First-principles data

formula & symmetry & expt. & functional & result \\
\hline
niobium platinum silicide NbPtSi & P6̄2m, hexagonal & NbPtSi (Pnma): volume = 15.00 Å³/atom (diffraction) & r²SCAN & mean atomic volume 15.2 Å3/atom \\
sodium nickel selenide Na₂Ni₃Se₄ & Fmmm, orthorhombic & - & r²SCAN & m_e*[100] 0.47 m0; effective mass of electrons along the crystallographic c axis 0.50 m0; electron mass parallel to the b-axis 1.1 m0 \\
molybdenum mononitride (MoN) & P6₃/mmc, hexagonal & - & r²SCAN & imaginary part of the dielectric constant due to interband transitions at 3 eV 12; imaginary part of the dielectric constant due to interband transitions at 5 eV 9.4 \\
calcium lanthanum nitride Ca₃La₂N₄ & C2/m, monoclinic & - & HSE & computed band gap 0.38 eV \\
aluminum ruthenium oxide AlRu₂O₆ & P321, trigonal & - & r²SCAN & logarithmic volume derivative of the magnetic moment 0.77; bulk modulus (K) 244 GPa \\
holmium pentaphosphide (HoP₅) & P2₁/m, monoclinic & - & r2SCAN shifted to the HSE06 gap & static index of refraction (electronic only) 3.32; ion-clamped dielectric constant 11.0; refractive index at 589 nm 3.74; Δn (long-wavelength limit) 0.145; optical birefringence at 589 nm 0.440; lowest photon energy with direct absorption coefficient α_dir ≥ 1 μm⁻¹ 1.36 eV \\
Cd1 Fe1 O6 Te1 & P4₂nm, tetragonal & - & r2SCAN+U & computed band gap 0.00 eV \\
CH₃N₄NaO₂ & P2₁/c, monoclinic & - & r2SCAN+rVV10 shifted to the HSE06 gap & index of refraction at 589 nm along a principal axis tilted 24° from a 1.45; n (λ = 589 nm, E at 42° to c) 1.74; n (E ∥ b, λ = 589 nm) 1.76 \\